Calculated properties

Crystal  Space group  System  Method  Remark  Result  observed
lithium gold sulfide LiAuS  Cmcm  -  GGA-PBEsol  without LO-TO splitting  highest zone-center phonon frequency 385 cm⁻¹  -
aluminum germanide Al6Ge5  R-3c  -  HSE  -  formation energy 0.0 eV per atom  -
ZrPt2Ga  P63/mmc  -  r²SCAN  -  formation energy -1.1 eV per atom  -
InGaSTe  Pm  -2% biaxial strain in the (001) plane  GGA-PBEsol  -  longest distance from S to its first shell of neighbours 2.561 Å; strain normal to the (001) plane 1.004 %  -
NaLuTe2  P-3m1  -  GGA-PBEsol  -  mean electron effective mass 0.56 electron masses  -
CaPd2AsP3  Imm2  -  PET-OMat-S (machine-learned potential)  -  volume 20 Å³ per atom  -
MgMo2O4  Fd-3m  at 12 GPa  HSE  -  computed band gap 0.0 eV  -
Ga8Sb5As3  I-4m2  -  OFR2  -  energy of mixing from GaAs and GaSb in the F-43m structure 32.82 meV/atom  -
Cd3PbSe4  R3m  -  DD-r2SCANH  -  computed band gap 2.0 eV  -
Ga5N4As  Imm2  -  r²SCAN  -  density 6.053 g/cm³; mean distance to the nearest neighbour 2.000 Å; lattice constant a 3.331 Å; lattice constant b 16.87 Å; lattice constant c 4.682 Å; mean distance from the Ga site to its first shell of neighbours 1.987 Å  -
CuYSe2  P3m1  -  optB88-vdW  -  formation energy -1.0 eV per atom  -
intermetallic PtCu3  Cmmm  -  GGA-PBEsol  -  electron-phonon coupling constant λ 0.113; electrons' mean free path at 300 K 32.37 nm  -
Mg2GeSiSb4  I-4  -  AK13  -  mean electron effective mass 0.35 electron masses  -
B2 VRu  -  -  r2SCAN+rVV10  -  density of states within about 0.2 eV of the Fermi level 1.507 states/eV per atom; mean Fermi velocity 3.192 10⁵ m/s  -
potassium nitrate-III  -  +1% biaxial strain in the (10-10) plane  HSE06@PBE  -  computed band gap 5.2 eV  -
delafossite copper indium oxide  R-3m  +1.2% shear strain between [11-20] and [1-100]  TASK  -  computed smallest direct gap 1.585 eV  -
SiGeO4  Cm  -  HISS  -  highest zone-centre vibration of the computed cell 1151 cm⁻¹; energy of mixing from SiO2 and GeO2 in the I-4 structure 7.784 meV/atom  -
intermetallic ZrRuAl2  F-43m  -  GLLB-SC  -  mean electron effective mass 1.36 electron masses  -
Sn2GeSi5  P-42m  -  SCAN  -  hole mass (harmonic mean over directions) 0.155 m_e  -
HCdOF  Pnma  -  DD-RSH-CAM  -  computed band gap 6.4 eV  -
ZrSe2Br2  C2/m  -  HSE06+D3  -  volume 28 Å³ per atom  -
In4Al4PAs7  R3m  -  PET-MAD-S 1.6 (machine-learned potential)  -  bulk modulus 63 GPa  -
intermetallic Li3Tl  Fm-3m  -  GGA-PBEsol  -  density of states within about 0.2 eV of the Fermi level 0.383 states/eV per atom; mean Fermi velocity 8.593 10⁵ m/s  -
Ba3GaN3  P63/m  -  GGA-PBEsol  -  formation energy -0.6 eV per atom  -
tantalum titanium niobium silicide TaTiNb4Si4  P4/m  -  SOGGA  -  volume 15 Å³ per atom  -
yttrium boride Y2B  R-3m  on the lattice of Y2C  HSE  without LO-TO splitting  highest zone-center phonon frequency 458 cm⁻¹  -
intermetallic Fe3Rh  Pm-3m  -  HSE12  not the ground state  density of states within about 0.2 eV of the Fermi level 0.398 states/eV per atom; spin polarisation near the Fermi level -67.12 %; elastic constant C11 -89.25 GPa; elastic constant C12 303.5 GPa; elastic constant C44 -139.7 GPa; largest spin moment on one atom 3.469 μB  -
intermetallic NiPt  R-3m  on the lattice of RuPt  r²SCAN  doubtful: the result may have an error that comes from the set-up or the analysis  lowest optical phonon at the zone centre (negative if imaginary) -178.3 cm⁻¹  -
lead gallium aluminum selenide PbGaAlSe4  P4/nbm  on the lattice of PbGaAlS4  B3LYP  -  lowest optical phonon at the zone centre (negative if imaginary) 21.53 cm⁻¹  -
zirconium vanadium boride Zr2VB4  Immm  -1.2% biaxial strain in the (001) plane  HSE  -  volume 11 Å³ per atom  -
dinickel boride  I4/mcm  -1% biaxial strain in the (001) plane  GGA-PBEsol  -  volume 8 Å³ per atom  unstrained Ni2B (I4/mcm): volume 8.82 Å³/atom (diffraction)
Zr3Ti3Ge2P  P-62m  -  PET-OMat-S (machine-learned potential)  -  shear modulus (Hill average) 83.48 GPa; Young's modulus (Hill average) 207.2 GPa; elastic constant C11 237.5 GPa; elastic constant C12 73.09 GPa; elastic constant C13 93.72 GPa; elastic constant C33 203.5 GPa  -